| Formula | Space group | System | Theory | Remark | Result | observed |
|---|---|---|---|---|---|---|
| Sr5CaO6 | C2/m | - | DFT-r2SCAN | doubtful: two programs disagree under PBEsol | average κ_L at room temperature 6.768 W/mK; isotropic average of the lattice thermal conductivity tensor at room temperature in the absence of isotopic disorder 6.782 W/mK | - |
| Cs2AgAs | Cmcm | +4.5% biaxial strain parallel to (001) | DFT-PBEsol | without LO-TO splitting | highest phonon wavenumber at q = 0 (without LO–TO splitting) 215 cm⁻¹ | - |
| gold(III) phosphate (AuPO4) | C2/c | - | DFT-PBEsol | doubtful: two programs disagree under PBEsol | average linear CTE at room temperature 4.515 10⁻⁶/K | - |
| MoW3 | Immm | -2% biaxial strain parallel to (010) | DFT-PBEsol | without LO-TO splitting | highest phonon wavenumber at q = 0 (without LO–TO splitting) 268 cm⁻¹ | - |
| CoRu2Cu | P4/mmm | - | DFT-PBEsol | - | volume per atom 12 Å3/atom | - |
| AlGaO2 | Imm2 | - | r2SCAN+D3(BJ)-ATM | - | volume per atom 13 Å3/atom | - |
| BaCaGe4O10 | P1 | - | DFT-r2SCAN | - | unit-cell parameter a 5.582 Å; lattice parameter b 5.629 Å; c 6.980 Å; ρ_calc 5.403 g/cm³; mean nearest-neighbour distance 1.867 Å | - |
| Ti2Pd3Ag | P4mm | - | DFT-PBEsol | - | out-of-plane (c-axis) ρλ product 33.30 10⁻¹⁶ Ω m² | - |
| WMo3C4 | Pmm2 | - | WC | - | calculated band-gap energy 0.0 eV | - |
| Li2YInSeS3 | Pm | - | DFT-r2SCAN | - | ρ_calc 4.008 g/cm³; mean nearest-neighbour distance 2.663 Å; unit-cell parameter a 6.686 Å; lattice parameter b 3.869 Å; c 6.702 Å; conventional-cell β 110.2 degrees | - |
| Au2Al | C2/m | - | DFT-HSE06 | doubtful: it relaxed to a cell whose proportions differ from the given one's by over 8% | volume per atom 17 Å3/atom | - |
| Mg2Zn2S3Se | P3m1 | - | DFT-r2SCAN | - | min. optical phonon freq. at Γ (imag. as negative) 43.66 cm⁻¹ | - |
| CrAu5 | P4/mmm | - | DFT (LDA) | not the ground state | net magnetic moment μ 0.6 μB per atom | - |
| CdZn3Se4 | P-4m2 | +1.5% biaxial strain parallel to (110) | Stillinger-Weber (force field) | - | min. optical phonon freq. at Γ (imag. as negative) 62.44 cm⁻¹ | - |
| HgZn2SeTe2 | Imm2 | +1% uniaxial strain along [010], other dimensions held | DFT-HSE06 | - | mean nearest-neighbour distance 2.625 Å; shortest Hg–neighbor distance in the first coordination shell 2.698 Å; longest Hg bond length in the first coordination shell 2.809 Å | - |
| BaSrGaGe | Amm2 | - | DFT-HSE06 | - | D(E) averaged from about 0.2 eV below to about 0.2 eV above E_F 0.355 states/eV per atom; average Fermi velocity 3.860 10⁵ m/s; modulus of rigidity (Hill average) 21.75 GPa; Young's modulus (Voigt–Reuss–Hill average) 52.64 GPa; Poisson's ratio ν_H in the Hill approximation 0.210; polycrystalline longitudinal elastic wave velocity v_l 3.568 km/s | - |
| GeSiO4 | P2221 | - | HSE12 | - | calculated smallest valence-to-conduction band gap at the same k-point 7.184 eV | - |
| Sr2RuTlO6 | Fm-3m | - | DFT-PBEsol | not the ground state; without LO-TO splitting | highest phonon wavenumber at q = 0 (without LO–TO splitting) 785 cm⁻¹ | - |
| Zr3CuGa5 | P-62m | - | PET-OMat-S (machine-learned potential) | - | min. optical phonon freq. at Γ (imag. as negative) 83.25 cm⁻¹ | - |
| Mg2GeO4 | Imma | - | DFT-HSE06 | - | calculated smallest valence-to-conduction band gap at the same k-point 4.893 eV | Mg2GeO4 (spinel, Fd-3m): optical gap 5.1 eV (film, spectroscopic ellipsometry) |
| AuSnSb | Pmn21 | - | DFT-PBEsol | without LO-TO splitting | highest phonon wavenumber at q = 0 (without LO–TO splitting) 167 cm⁻¹ | - |
| MoP2 | Cmc21 | -1.5% uniaxial strain along [100] | DFT-r2SCAN | - | unit-cell parameter a 3.115 Å; lattice parameter b 11.22 Å; c 5.020 Å; ρ_calc 5.975 g/cm³; mean nearest-neighbour distance 2.266 Å; shortest Mo–neighbor distance in the first coordination shell 2.473 Å | MoP2 (Cmc21): a = 3.145, b = 11.184, c = 4.984 Å (X-ray powder diffraction, on the paper's own axes) |
| YAlN2 | P3m1 | -0.5% biaxial strain parallel to (10-10) | DFT-PBEsol | - | energy relative to the unstrained structure 0.488 meV per atom; average of the two in-plane principal stresses (tension taken as positive) -1.038 GPa | - |
| LuRhPt | Imma | - | DFT-PBEsol | - | incompressibility 189 GPa | - |
| Hg2SeTe | P3m1 | +2.25% strain along the [1-100] axis, no transverse cell relaxation | PET-OMAD-S (machine-learned potential) | - | min. optical phonon freq. at Γ (imag. as negative) 15.02 cm⁻¹ | - |
| CrW2CN2 | C2 | at 5 GPa | DFT-r2SCAN | - | volume per atom 10 Å3/atom | - |
| LaRhSi3 | I4mm | - | DFT-r2SCAN | - | volume per atom 18 Å3/atom | - |
| TiPtSi | P-62m | - | PET-OMAD-S (machine-learned potential) | - | E_f -1.0 eV/atom | - |
| NiPt2Fe | P4/mmm | - | PET-OMat-S (machine-learned potential) | doubtful: the cell and its end members may not have kept one structure | E_mix (ref. Ni3Fe and Pt3Fe, both Pm-3m) -45.82 meV per atom | - |
| 3R-tungsten disulphide | R3m | -1.2% biaxial strain parallel to (0001) | rev-vdW-DF2 | - | unit-cell parameter a 3.136 Å; c 18.67 Å; ρ_calc 7.769 g/cm³; mean nearest-neighbour distance 2.410 Å; shortest W–neighbor distance in the first coordination shell 2.409 Å; longest W bond length in the first coordination shell 2.410 Å | unstrained WS2 (3R, R3m): a = 3.16, c = 18.45 Å, density 7.73 g/cm³ |
| Sr2CdO3 | Imm2 | +2.4% biaxial strain parallel to (001) | DFT-HSE06 | - | calculated band-gap energy 2.7 eV | - |
| In2AlNAs2 | P3m1 | - | HSEsol | - | elastic-constant Debye temperature T_D 294.9 K | - |